Simulation summary

1. In2NSb (R3m): v2-sregTM (remark: doubtful) electronic density of states near the Fermi level (within about 0.2 eV) 0.363 states/eV per atom, average v_F 4.271 10⁵ m/s
2. Eu-Mg-Au compound EuMg2Au (Cmcm): HSE06 mean atomic volume 25.7 Å^3/atom
3. H2CdO2 (Cm): r²SCAN mean atomic volume 10.0 Å^3/atom; vs experimental value: volume 9.85 Å³/atom (diffraction)
4. Y6Cu2AlIn3 (I4mm): PBEsol wavenumber of the lowest-lying optical phonon at the Brillouin zone centre (negative if imaginary) 44.83 1/cm
5. Ti-Rh compound TiRh5 (Cmmm): HSE06 mean atomic volume 13.7 Å^3/atom
6. CdHg2SSe2 (Cmc21): LDA (remark: doubtful: it includes the strain energy of another functional's geometry) heat of formation -0.32 eV/atom
7. Ti3Mo2Ge3C8 (P3m1): r²SCAN electronic density of states near the Fermi level (within about 0.4 eV) 0.316 states/eV per atom
8. BiSbIn2O6 (R3): HSE06 mean atomic volume 15.3 Å^3/atom
9. ordered InP0.5As0.25Sb0.25 (P3m1): PBEsol heat of formation -0.13 eV/atom
10. karelianite (V2O3), +2.4% axial strain along [0001] at fixed cross-section: SevenNet-0 (machine-learned potential) strain energy E_s 4.427 meV atom⁻¹, tension-positive uniaxial stress 5.565 GPa
11. Al6As5N (P31m): PET-OMAD-S (machine-learned potential) heat of formation -0.52 eV/atom
12. Rb2Cu2OSe (Amm2): LDA mean atomic volume 26.1 Å^3/atom
13. ScTe (scandium telluride) (P63/mmc), pressurized to 4.5 GPa: HLE17 electronic density of states near the Fermi level (within about 0.2 eV) 0.707 states/eV per atom
14. BaReF6 (barium rhenium fluoride) (R-3): HSE06 wavenumber of the lowest-lying optical phonon at the Brillouin zone centre (negative if imaginary) 20.38 1/cm
15. WTa2VC3 (tungsten tantalum vanadium carbide) (R3m): PBEsol wavenumber of the lowest-lying optical phonon at the Brillouin zone centre (negative if imaginary) 60.49 1/cm, phonon-limited basal-plane resistivity at 300 K 46.35 μΩ cm, e-ph resistivity at 300 K (I ∥ c) 69.87 μΩ cm, electron-phonon coupling constant λ 0.501, conduction-electron mean free path at 300 K 3.375 nm
16. ordered In0.25Ga0.75N (P-4m2), +2.25% axial strain along [100] at fixed cross-section: SCAN0 calculated direct band gap 2.725 eV; vs experimental value: In0.25Ga0.75N (alloy, wurtzite, P63mc): band gap 2.71 eV (film, spectroscopic ellipsometry)
17. Hg2SiS4 (I-4): r²SCAN heat of formation -0.47 eV/atom
18. LiNa2AgI4 (lithium sodium silver iodide) (I-42m): r²SCAN heat of formation -1.23 eV/atom
19. Ba3Hf2TiO9 (barium hafnium titanium oxide) (P-3m1): HSE06 mean atomic volume 13.8 Å^3/atom
20. SrSi2 (strontium silicide) (P63mc): r²SCAN+D3(BJ) electronic density of states near the Fermi level (within about 0.2 eV) 0.119 states/eV per atom
21. Y5GaN6 (P2/m): BLYP (remark: doubtful: it includes the strain energy of another functional's geometry) heat of formation -1.37 eV/atom
22. LaHgSbO (P4/nmm), in the LaHgAsO lattice: MACE-MPA-0 (machine-learned potential) wavenumber of the lowest-lying optical phonon at the Brillouin zone centre (negative if imaginary) 51.08 1/cm
23. Ge3S2Se4 (P-3m1): rVV10 electronic density of states near the Fermi level (within about 0.2 eV) 0.295 states/eV per atom
24. monoclinic WP2, under biaxial strain of -3% in the (100) plane: HSE06 mean atomic volume 13.8 Å^3/atom; vs experimental value: unstrained WP2 (C2/m): volume 14.60 Å³/atom (diffraction)